Simulation summary

Crystal, Space group, Case, Functional, Calculated smallest direct gap [eV], observed
GeBiSbS4, -, 2D sheet, DFT-r2SCAN, 0.583, -
CdZn4S5, I-4m2, -, B3LYP, 3.125, "CdZn4S5 (alloy, F-43m): band gap = 3.25 eV (film, 190 nm, optical absorption)"
InGaN2, R-3m, -3.6% (0001) biaxial strain, DFT-PBEsol, 0.793, "In0.5Ga0.5N (alloy, wurtzite, P63mc): band gap = 1.75 eV (film, 295 K, optical absorption)"
hexagonal GaN, -, 5 GPa, GW (G₀W₀@PBE), 3.065, "GaN (wurtzite, P63mc) at ambient pressure: band gap = 3.4 eV (optical)"